Calculated properties

polar orthorhombic (Pca21) ZrO2 with Ca on 3.12% of the cation sites and compensating vacancies on 1.56% of the O sites, (111) film, +1% biaxial strain, one Zr31CaO63 SQS
functional: PBEsol
remark: not checked against measurements
a lattice parameter: 5.281 Å
b: 5.076 Å
unit-cell parameter c: 5.104 Å

titanium tin carbide MAX phase
functional: r2SCAN
unit-cell parameter a: 3.165 Å
c-axis length: 13.729 Å
experiment: a = 3.164, c = 13.69 Å (211 MAX phase, hexagonal, powder, 300 K, synchrotron XRD)